First-principles data

r2SCAN predicts that triclinic NaZn<sub>2</sub>AlSe<sub>4</sub> in P1 has a hole effective mass (harmonic mean over directions) of 0.655 mₑ. PBEsol gives hexagonal Ta<sub>2</sub>SiC in P6<sub>3</sub>/mmc a volume per atom of 13.6 Å³ per atom. r2SCANh gives trigonal Ba<sub>3</sub>MgTa<sub>2</sub>Se<sub>9</sub> in P-3m1 a theoretical direct band gap of 0.950 eV. HSE06 predicts that rhombohedral Pb<sub>3</sub>SnSe<sub>4</sub> in R-3m has a formation energy per atom of -0.56 eV atom⁻¹. r2SCAN predicts that tetragonal VTa<sub>8</sub> in I4/mmm (with the lattice vectors of VMo<sub>8</sub>) has an elastic stiffness c33 of 440.5 GPa, an elastic stiffness c44 of 95.38 GPa, a Poisson's ratio ν<sub>H</sub> in the Hill approximation of 0.366, an aggregate compressional wave velocity V<sub>P</sub> of 4.961 km/s, a speed of sound (shear waves, polycrystal) of 2.283 km/s and a θ<sub>D</sub> from elastic constants of 308.1 K. SOGGA11 predicts that orthorhombic MgNiAg<sub>4</sub>Si<sub>2</sub>S<sub>8</sub> in Amm2 has a net magnetic moment μ of 0.12 Bohr magnetons per atom. SevenNet-0 (machine-learned potential) gives hexagonal VCu<sub>3</sub> in P6<sub>3</sub>/mmc a lowest zone-centre optic mode frequency (negative when imaginary) of 99.64 cm-1. PET-OMat-S (machine-learned potential) gives monoclinic PbGe<sub>3</sub>SSe<sub>3</sub> in Cm a lowest zone-centre optic mode frequency (negative when imaginary) of 49.47 cm-1. PBEsol+D3 gives trigonal CsKZn<sub>2</sub>Bi<sub>2</sub> in P-3m1 a volume per atom of 34.7 Å³ per atom. PBEsol predicts that tetragonal CdAs<sub>2</sub> in I4<sub>1</sub>22 (ε<sub>biax</sub> = -1.6% in the (100) plane) (remark: doubtful: the gap is so narrow that the bands may be inverted) has a hole effective mass (harmonic mean over directions) of 0.177 mₑ. In experiments on unstrained CdAs2 (I4122), the hole mass is 0.094 m_e (along c, cyclotron resonance). PET-OMat-S (machine-learned potential) predicts that hexagonal TaAu<sub>5</sub> in P-62m (remark: without LO-TO splitting) has a highest-frequency Γ mode without LO–TO splitting of 148 cm-1. EV93 gives monoclinic NiIr<sub>2</sub>Cu<sub>21</sub> in P2/m an electronic DOS in a window of about ±0.4 eV centered on the Fermi energy of 0.520 states/eV per atom. PET-MAD-S 1.6 (machine-learned potential) predicts that monoclinic Pd<sub>4</sub>Cu<sub>5</sub> in C2/m has a shear modulus (VRH average) of 52.08 GPa, an isotropic Young's modulus in the Voigt–Reuss–Hill (VRH) scheme of 139.8 GPa, a Poisson's ratio ν<sub>H</sub> in the Hill approximation of 0.342, an aggregate compressional wave velocity V<sub>P</sub> of 4.564 km/s, a speed of sound (shear waves, polycrystal) of 2.234 km/s and a θ<sub>D</sub> from elastic constants of 316.5 K. GLLB-SC predicts that corundum-type In<sub>2</sub>S<sub>3</sub> (uniaxial [0001] strain of +1.5%) has a conduction-band effective mass of 0.11 mₑ. r2SCAN predicts that hexagonal LaRhGa in P-62m has an electronic DOS in a window of about ±0.2 eV centered on the Fermi energy of 0.796 states/eV per atom. r2SCAN predicts that Be6CdHgSe8 in F-43m has a conduction-band effective mass of 0.17 mₑ. r2SCAN predicts that rutile IrO<sub>2</sub> (applied [100]–[001] shear of +1.12%) has an electronic DOS in a window of about ±0.2 eV centered on the Fermi energy of 0.473 states/eV per atom, a strain energy per atom of 0.483 meV/atom and a shearing stress (τ) of 1.304 GPa. HSE06+D3 predicts that CaAu2GeS2Se2 in C2 has an a of 10.79 Å, a unit cell dimension b of 7.084 Å, a c-axis lattice parameter of 6.443 Å, a density of 6.027 g/cc, an avg. NN distance r<sub>NN</sub> of 2.374 Å and a lattice parameter β (conventional cell) of 125.4 deg. TASK gives rhombohedral AlBN<sub>2</sub> in R3m a conduction-band effective mass of 0.40 mₑ. LDA gives FeGe2 in P42/mnm a formation energy per atom of -0.16 eV atom⁻¹. LDA gives orthorhombic Ti<sub>2</sub>MoN<sub>3</sub> in Immm (under 12 GPa) an electronic DOS in a window of about ±0.2 eV centered on the Fermi energy of 0.428 states/eV per atom. rVV10 gives P4S9 in P21/c a theoretical direct band gap of 2.246 eV. PBEsol+D3(BJ) gives monoclinic C<sub>7</sub>H<sub>8</sub>N<sub>4</sub>Te in P2<sub>1</sub> a theoretical band gap of 1.62 eV. r2SCAN gives trigonal KLiVF<sub>6</sub> in P312 a largest local spin magnetic moment μ<sub>spin</sub> of 0.970 μ_B.